{"compound": "Tl3AsSe2S", "space_group": "Cm", "system": "external pressure of 2 GPa", "method": "GW (G₀W₀@PBEsol)", "calculated lowest direct bandgap [eV]": 0.460}
{"compound": "Ba2TiRuO6", "space_group": "Fm-3m", "system": "input structure in space group I4/m", "method": "DFT-PBE", "crystal density [g/cm^3]": 6.565, "avg. NN distance r_NN [Å]": 2.178, "unit-cell edge length a [Å]": 8.071, "minimum Ru–neighbor distance d_min [Å]": 2.028}
{"compound": "ZrNb5CN5", "space_group": "P3m1", "method": "DFT-r2SCAN", "N(E) within ~0.4 eV of E_F [states/eV per atom]": 0.261}
{"compound": "SnSi7", "space_group": "R3", "method": "DFT-r2SCAN", "formation enthalpy [eV per atom]": 0.23}
{"compound": "titanium monosilicide (TiSi)", "space_group": "Cmmm", "system": "uniaxial [010] strain of +2%", "method": "DFT-PBE", "volume [A^3/atom]": 14.8}
{"compound": "Sn2SSe", "space_group": "Pmm2", "system": "uniaxial [010] strain of -1%", "method": "PET-OMat-S (machine-learned potential)", "remark": "without LO-TO splitting", "highest-frequency Γ mode without LO–TO splitting [cm-1]": 134}
{"compound": "B2 CuSc", "space_group": "Pm-3m", "method": "DFT-PBE", "B_0 [GPa]": 88}
{"compound": "GdCo2Si2", "space_group": "I4/mmm", "system": "-1.2% uniaxial strain along [001]", "method": "MACE-MPA-0 (machine-learned potential)", "total energy per atom referenced to zero strain [meV atom⁻¹]": 0.898, "σ_uniaxial (tensile > 0) [GPa]": -1.599}
{"compound": "CoPd", "space_group": "P-6m2", "system": "uniaxial [0001] strain of -1.5%", "method": "DFT-PBE", "N(E) within ~0.2 eV of E_F [states/eV per atom]": 1.052, "mean Fermi velocity ⟨v_F⟩ [10⁵ m/s]": 3.254, "spin polarization ratio near the Fermi energy [%]": -74.76, "maximum local spin moment [μB]": 2.041, "total energy per atom referenced to zero strain [meV atom⁻¹]": 2.718, "σ_uniaxial (tensile > 0) [GPa]": -4.359, "experiment": "unstrained CoPd (phase not stated): ordered moment 2 μB (for Co, neutron diffraction)"}
{"compound": "Sn3SiO8", "space_group": "R-3", "system": "+2.4% biaxial strain in the (0001) plane, other dimensions held", "method": "HSE06@PBE", "calculated band gap [eV]": 2.35}
{"compound": "zinc-blende cadmium(II) sulfide", "space_group": "F-43m", "method": "PW91", "B_0 [GPa]": 55, "experiment": "CdS (P63mc): bulk modulus 62 GPa"}
{"compound": "IrCoAgAl", "space_group": "F-43m", "method": "WC", "formation enthalpy [eV per atom]": 0.03}